DFT results

| formula | space group | system | functional | remark | result | lab value |
|---|---|---|---|---|---|---|
| Sn3Ge3N8 | R3 | O(N) (next to 3 Sn), 1 of 16 replaced | DFT (r2SCAN) | - | calculated largest energy gap near the Fermi level 0.842 eV; calculated occupied-unoccupied gap 0.000 eV | - |
| rutile HfO2 | P42/mnm | v(O)×, supercell of 24 atoms | HSE06@PBE | - | calculated largest energy gap near the Fermi level 3.270 eV; calculated occupied-unoccupied gap 2.027 eV | undoped HfO2 (P21/c): band gap 5.9 eV |
| Ga6PAs5 | P3m1 | Si(As) (site 1 of 5), x_Si = 5% | DFT (PBEsol) | doubtful: the moment doesn't fit the electron count, so bands are partly filled on this k-mesh | calculated largest energy gap near the Fermi level 0.397 eV; calculated occupied-unoccupied gap 0.000 eV | - |
| SiGe | R-3m | - | DFT (PBEsol) | - | calculated largest energy gap near the Fermi level 0.322 eV; calculated occupied-unoccupied gap 0.322 eV | Si0.5Ge0.5 (alloy, amorphous): optical gap 1.45 eV (film, hydrogenated a-Si,Ge:H, about 50 at.% Ge, glow discharge, Tauc plot) |
| AlGa2N3 | Imm2 | neutral N vacancy (next to 1 Al and 3 Ga), 30-atom cell | DFT (PBEsol) | - | calculated largest energy gap near the Fermi level 2.086 eV; calculated occupied-unoccupied gap 0.035 eV | AlGa2N3 (alloy, P63mc): band gap 4.09 eV (film, photoluminescence peak) |
| antifluorite K2Se | Fm-3m | - | DFT-LDA | - | calculated largest energy gap near the Fermi level 2.072 eV; calculated occupied-unoccupied gap 2.072 eV | - |
| WMoO6 | P4mm | - | BLYP | - | calculated largest energy gap near the Fermi level 0.200 eV; calculated occupied-unoccupied gap 0.200 eV | - |
| ZrSSe | P3m1 | neutral S vacancy, 27-atom cell | DFT-LDA | - | calculated largest energy gap near the Fermi level 0.753 eV; calculated occupied-unoccupied gap 0.000 eV | ZrSSe (P-3m1): band gap 1.46 eV (single crystal, n-type, approximate) |
| MgSnO2 | Pm | v(O)× (site 4 of 6), supercell of 24 atoms | PBE0@PBE | - | calculated largest energy gap near the Fermi level 1.961 eV; calculated occupied-unoccupied gap 1.961 eV | - |
| Hf3ZrO8 | I-42m | Zr(Hf)× (site 2 of 2), supercell of 24 atoms | DFT (PBE) | - | calculated largest energy gap near the Fermi level 4.394 eV; calculated occupied-unoccupied gap 4.394 eV | - |
| Ta2O5 | Cmmm | neutral O interstitial, 28-atom cell | RPBE | - | calculated largest energy gap near the Fermi level 2.150 eV; calculated occupied-unoccupied gap 2.150 eV | undoped Ta2O5 (phase not stated): band gap 4.0 eV |
| Al4As3P | P-43m | neutral As interstitial, 64-atom cell | DFT (PBE) | - | calculated largest energy gap near the Fermi level 0.206 eV; calculated occupied-unoccupied gap 0.206 eV | - |
| W3Se5S | - | 2D form | hybrid DFT (HSE06) | - | calculated largest energy gap near the Fermi level 2.288 eV; calculated occupied-unoccupied gap 2.288 eV | - |
| MnGa2Se4 | I-42m | H(i)×, supercell of 28 atoms | DFT (PBE) | - | calculated largest energy gap near the Fermi level 0.594 eV; calculated occupied-unoccupied gap 0.594 eV | undoped MnGa2Se4 (defective chalcopyrite, I-4): band gap 2.67 eV (single crystal, 0 K, temperature-dependent optical absorption) |
| Al4P3As | Amm2 | at a (001) biaxial strain of -1.2% | DFT-LDA | - | calculated largest energy gap near the Fermi level 1.072 eV; calculated occupied-unoccupied gap 1.072 eV | - |
| CdMg4O5 | I-4m2 | N(O) (site 3 of 3), x_N = 10% | HSEsol | - | calculated largest energy gap near the Fermi level 1.755 eV; calculated occupied-unoccupied gap 1.755 eV; cell spin magnetic moment 1 μB; largest on-site spin moment 0.547 μB | - |